Simulation summary

Within vdW-DF-cx, CoP3 (Im-3) is found to have a bulk modulus of 160 GPa. In experiments on it, the bulk modulus is 152 GPa (skutterudite).
Within HSE06, Cs3As (P63cm) is found to have a formation energy of -0.30 eV per atom.
C14 HfAl2 (P63/mmc) was studied in vdW-DF-cx, where its formation energy equals -0.44 eV per atom.
olivine LiMnPO4 was studied in r2SCAN0, where its formation energy equals -2.57 eV per atom.
SrB4O7 (Pmn21) was studied in r2SCAN, where its lattice constant a equals 10.719 Å, its lattice constant b equals 4.429 Å and its lattice constant c equals 4.238 Å. Measurements on it find a = 10.724, b = 4.447, c = 4.239 Å (diffraction, on the paper's own axes).
orthorhombic perovskite CaZrO3 was studied in HSEsol, where its formation energy equals -3.51 eV per atom. Measurements on CaZrO3 (Pnma) find a formation enthalpy of -1765.2 kJ/mol, or -3.6591 eV/atom (298 K).
vacancy-ordered double perovskite Cs2TeI6 was studied in vdW-DF3-opt2, where its volume equals 43.6 Å³ per atom.
Within HSE06, HgIn2Te4 (I-42m) (on the r2SCAN+rVV10 structure) (remark: on the structure from r²SCAN+rVV10, of the electrons alone, at long wavelengths) is found to have a refractive index of 3.03 and a birefringence of 0.0181.
PrNi (Cmcm) was studied in HSE06+D3, where its formation energy equals -0.28 eV per atom. In experiments on it, the formation enthalpy is -56.19 kJ/mol (powder, high-temperature direct synthesis calorimetry).
Within rVV10, orthorhombic CsCeCdSe3 (#63) (remark: in its own antiferromagnetic order) is found to have a magnetic moment of 0.00 μB per atom.
sphalerite ZnTe was studied in PBE+D3, where its longitudinal speed of sound equals 3.75 km/s, its transverse speed of sound equals 2.01 km/s and its Debye temperature equals 218 K. Experimentally, it has a longitudinal speed of sound of 3.8 km/s (298 K) and a Debye temperature of 223 K.
ThCr2Si2-type BaPd2As2 (I4/mmm) was studied in PBEsol, where its longitudinal speed of sound equals 3.99 km/s, its transverse speed of sound equals 2.13 km/s and its Debye temperature equals 257 K. In experiments on BaPd2As2 (ThCr2Si2-type tetragonal, I4/mmm), the Debye temperature is 144 K (single crystal, calorimetric, specific heat).
Within rev-vdW-DF2, monoclinic Tl2Te3 (#9) is found to have a lattice constant a of 11.980 Å, a lattice constant b of 6.731 Å, a lattice constant c of 10.297 Å and a cell angle β of 122.51 degrees.
Within vdW-DF-cx, rutile-type CoF2 is found to have a spin moment of Co of 2.52 μB. In experiments on CoF2 (P42/mnm), the ordered moment is 2.57 μB (rutile, powder, for Co, neutron diffraction).
Within BLYP, orthorhombic SiSe2 (remark: it relaxed far from the starting structure) is found to have a formation energy of -0.47 eV per atom. Experimentally, it has a formation enthalpy of -180 kJ/mol (298 K, thermochemical tables).
cubic GaMo4S8 (structure from r2SCAN relaxation) was studied in CAM-B3LYP, where its computed least direct gap equals 3.68 eV.
Within B3LYP, 2H-MoSe2 (remark: it relaxed far from the starting structure) is found to have a volume of 32.2 Å³ per atom.
rutile RuO2 was studied in HSEsol, where its highest phonon at Γ with LO-TO splitting equals 810 cm⁻¹.
Within r2SCAN, rhombohedral PtTe (#166) is found to have a volume of 23.6 Å³ per atom. Experimentally, it has a volume of 22.65 Å³/atom (diffraction).
Within r2SCAN+D4, o-TbMnO3 is found to have a volume of 11.3 Å³ per atom. Measurements on it find a volume of 11.43 Å³/atom (diffraction).
BiCu3O2(SeO3)2Cl (Pmmn) was studied in HSEsol, where its volume equals 14.5 Å³ per atom. In the lab, it shows a volume of 14.73 Å³/atom (diffraction).
Within r2SCAN, orthorhombic SnSe (#62) is found to have a lattice constant a of 11.673 Å, a lattice constant b of 4.126 Å and a lattice constant c of 4.702 Å. Measurements on it find a = 11.48, b = 4.15, c = 4.43 Å (orthorhombic Pnma layered, ceramic, 300 K, Pnma setting, XRD, on the paper's own axes).
Within revPBE+D3, wolframite-type MnMoO4 (remark: D3 may have made this false; of the electrons alone, at long wavelengths) is found to have a refractive index of 3.63 and a birefringence of 0.886. In the lab, MnMoO4 (C2/m) shows a refractive index of 2.11 (mean index, strongly birefringent).
Within HSEsol, gamma-Si3N4 (#227) is found to have a volume of 8.1 Å³ per atom. Measurements on Si3N4 (P63/m) find a volume of 10.40 Å³/atom (295 K, diffraction).
2H-SnS2 was studied in PBE+D3, Reuss's bound, as under hydrostatic pressure, where its bulk modulus equals 26 GPa. Experiment gives SnS2 (P-3m1) a bulk modulus of 27.9 GPa.
cubic Laves phase GdIr2 was studied in r2SCAN, where its spin moment of Gd equals 7.10 μB.
Within r2SCAN+D3, CoSb3 (Im-3) is found to have a bulk modulus of 97 GPa. In experiments on CoSb3 (Im-3), the bulk modulus is 84 GPa (skutterudite).
Within vdW-DF2, spinel ZnSc2S4 is found to have a lattice constant a of 10.740 Å. In the lab, it shows a = 10.491 Å (powder XRD).
Sm4GaSbS9 (Aea2) was studied in vdW-DF-cx, where its lattice constant a equals 13.595 Å, its lattice constant b equals 13.881 Å and its lattice constant c equals 14.110 Å. In the lab, it shows a = 13.64, b = 13.983, c = 14.166 Å (293 K, diffraction, on the paper's own axes).
Within vdW-DF3-opt2, CsGdHgSe3 (Cmcm) is found to have a formation energy of -1.27 eV per atom.
Within optB86b-vdW, tetragonal Pb2MnO4 (#114) is found to have a lattice constant a of 12.821 Å and a lattice constant c of 5.153 Å. Measurements on Pb2MnO4 (P-421c) find a = 12.773, c = 5.142 Å (diffraction).
Within BEEF-vdW, A15 Nb3Al (#223) is found to have a lattice constant a of 5.201 Å. In experiments on Nb3Al (Pm-3n), a = 5.184 Å (Cr3Si type).